First-principles data

r²SCAN gives La₃Pd₇Ge₂ (I4/mmm) a volume of 20 Å³/atom. r²SCAN gives Sc4In3Sn (Pmma) a volume of 22 Å³/atom. r²SCAN predicts that Mg₉InSn₂ (P4/mmm) has a volume of 22 Å³/atom. r²SCAN predicts that TaCrPt₆ (P4/mmm) has a volume of 15 Å³/atom. r2SCAN+U predicts that Sr₃FeScO₆ (R-3c) has a volume of 14 Å³/atom. r²SCAN gives VPd₆Ag₃ (P2₁/m) a volume of 15 Å³/atom. r2SCAN+rVV10 gives NaYHgCl6 (P-31c) a volume of 26 Å³/atom. r²SCAN predicts that NaAmO2 (I41/amd) has a volume of 15 Å³/atom. r²SCAN gives Sr₂Mg₁₅Ag₂ (R-3m) a volume of 25 Å³/atom. r2SCAN+rVV10 predicts that BiHgInS₄ (Imma) has a volume of 25 Å³/atom. r2SCAN+rVV10 gives SbSeBr (antimony selenobromide) (Pnma) a volume of 29 Å³/atom. r²SCAN gives Ag₂P₂O₇ (C2/m) a volume of 13 Å³/atom. r²SCAN predicts that Ge₂ON₂ (Cmc2₁) has a volume of 13 Å³/atom. When it is measured, the volume is 13.68 Å³/atom (diffraction). r²SCAN gives BaPrNpO₆ (P-31c) a volume of 18 Å³/atom. r2SCAN+rVV10 predicts that Na₂SrNpTe₄ (P2/m) has a volume of 33 Å³/atom. r²SCAN gives Y₃Cu₂Al₉ (Immm) a volume of 18 Å³/atom. r²SCAN gives Rb₃KMg₂Sn₂ (Pm) a volume of 42 Å³/atom. r²SCAN gives Sr2AuGa4Ge3 (P-4m2) a volume of 22 Å³/atom. r2SCAN+U predicts that CsNiGaF₆ (P312) has a volume of 17 Å³/atom. r²SCAN gives Mg₁₇InAl₁₁ (Cm) a volume of 20 Å³/atom. r2SCAN+U predicts that Rb₃Hg₂NiF₉ (P-3m1) has a volume of 17 Å³/atom. r2SCAN+rVV10 gives Ca₂ThNpAs₄ (P2/m) a volume of 27 Å³/atom. r2SCAN+rVV10 predicts that K₃Na₃MgCl₈ (R-3m) has a volume of 26 Å³/atom. r2SCAN+U gives MnTi₂NbO₈ (Cmmm) a volume of 11 Å³/atom.